DFT results

Within WC, Cd3TeS2 [Cmc2_1, #36] (+3.6% [100] uniaxial strain, lateral dimensions fixed) is found to have a calculated minimum direct energy gap of 0.689 eV.
InAlN2 [Pmn21] was studied in SCAN, where its m_h* (harmonic average over directions) equals 0.499 m_e.
Sn3HfS7Se [Pm, #6] was studied in SevenNet-0+D3(BJ) (machine-learned potential), where its V/N equals 22.3 Å³/atom.
Ni8CN [P4/mmm, #123] (nonmagnetic calculation) was studied in PBE, where its a-axis lattice constant equals 3.734 angstrom, its lattice constant c equals 7.450 angstrom, its crystal density equals 7.923 g/cm³ and its mean NN distance equals 2.010 angstrom.
Within MACE-MPA-0 (machine-learned potential), Na2CO3 [C2/m] is found to have a V/N of 12.2 Å³/atom. When it is measured, the volume is 11.52 Å³/atom (diffraction).
Co4Zr4Sb3P [P-43m, #215] was studied in PBE, where its formation enthalpy equals -0.77 eV atom⁻¹.
hcp Rh [P63/mmc] (at 1.5 GPa) was studied in PBEsol, where its lowest zone-centre optic mode frequency (negative when imaginary) equals 160.8 cm⁻¹.
Within PBEsol, cubic silver(I) oxide [Pn-3m, #224] (+1.5% [110] uniaxial strain, lateral dimensions fixed) (remark: without LO-TO splitting) is found to have a maximum zone-center phonon frequency (no LO-TO splitting) of 555 cm⁻¹. Experimentally, unstrained Ag2O (Pn-3m) has a highest zone-centre phonon of 540 cm⁻¹ (powder, 300 K, far-infrared absorption).
ZrSiO4 [F-43m] was studied in r2SCAN (remark: without LO-TO splitting), where its maximum zone-center phonon frequency (no LO-TO splitting) equals 1067 cm⁻¹. When ZrSiO4 (zircon, tetragonal, I41/amd) is measured, the highest zone-centre phonon is 1008 cm⁻¹ (Raman spectroscopy).
SrHfSb2S2 [P4mm] was studied in PET-MAD-S 1.6 (machine-learned potential), where its V/N equals 24.2 Å³/atom.
Ge3SiO8 [C2/m] (+1% uniaxial strain along [001]) was studied in r2SCAN, where its m_h* (harmonic average over directions) equals 1.309 m_e, its strain-induced change in total energy equals 0.641 meV per atom and its σ_uniaxial (tensile > 0) equals 2.467 GPa.
Within LDA, bismuth [P4/nmm, #129] (remark: doubtful) is found to have an electronic density of states near the Fermi level (within about 0.2 eV) of 0.553 states/eV per atom and a mean magnitude of the group velocity on the Fermi surface of 13.90 10⁵ m/s.
Within MACE-MPA-0+D3(BJ) (machine-learned potential), GeSiN2O [Cc, #9] (uniaxial strain ∥ [010]: +1%) is found to have a strain-induced change in total energy of 0.628 meV per atom and a σ_uniaxial (tensile > 0) of 1.571 GPa.
ZrNbN2 [P-6m2] (+1% biaxial strain in the (0001) plane, other dimensions held) was studied in PBEsol (remark: without LO-TO splitting), where its maximum zone-center phonon frequency (no LO-TO splitting) equals 635 cm⁻¹.
Within PBE, Ga2CO [P-6m2, #187] is found to have an electronic density of states near the Fermi level (within about 0.2 eV) of 0.087 states/eV per atom.
Within PBEsol, Hf2ZrTiSi4 [Pm] (+1.5% biaxial strain in the (100) plane) is found to have an electronic density of states near the Fermi level (within about 0.2 eV) of 0.258 states/eV per atom, a strain-induced change in total energy of 7.065 meV per atom and an average in-plane normal stress (+ tensile, − compressive) of 4.591 GPa.
HfSiC2 [R3m, #160] was studied in PBE, where its crystal density equals 7.201 g/cm³, its mean NN distance equals 1.976 angstrom, its a-axis lattice constant equals 3.311 angstrom, its lattice constant c equals 16.80 angstrom and its mean distance d_avg of the 4 nearest atoms from the Hf site equals 2.139 angstrom.
Within LDA, WMoN2 [P-3m1, #164] (-3.6% [0001] uniaxial strain, lateral dimensions fixed) is found to have an electronic density of states near the Fermi level (within about 0.2 eV) of 0.414 states/eV per atom and a mean magnitude of the group velocity on the Fermi surface of 7.486 10⁵ m/s.
Within PBE, Ta3LaO9 [C2/m, #12] (uniaxial strain ∥ [001]: +0.8%) is found to have a calculated minimum direct energy gap of 2.482 eV.
Within PBE, ZrSi3O8 [R3m, #160] (at 2 GPa) is found to have a volumetric strain of -1.675 %.
Ta3Ru2Al3 [Pmm2] was studied in PBE, where its crystal density equals 10.81 g/cm³, its mean NN distance equals 2.670 angstrom, its a-axis lattice constant equals 3.193 angstrom, its b lattice parameter equals 4.479 angstrom, its lattice constant c equals 8.869 angstrom and its mean distance d_avg of the 14 nearest atoms from the Ta site equals 2.934 angstrom.
Within PBEsol, AuCs2PBr6 [P4/mmm, #123] (in the Cs2AuPI6 lattice) is found to have a calculated band-gap energy of 0.00 eV.
Within LDA, MgZn7O8 [P3m1] is found to have a calculated band-gap energy of 0.82 eV.
Within r2SCAN, CsCl-type LiPd ((001) in-plane biaxial strain of +2%, no out-of-plane cell relaxation) is found to have an electronic density of states near the Fermi level (within about 0.2 eV) of 0.289 states/eV per atom, a mean magnitude of the group velocity on the Fermi surface of 8.438 10⁵ m/s, a strain-induced change in total energy of 5.022 meV per atom and an average in-plane normal stress (+ tensile, − compressive) of 3.216 GPa.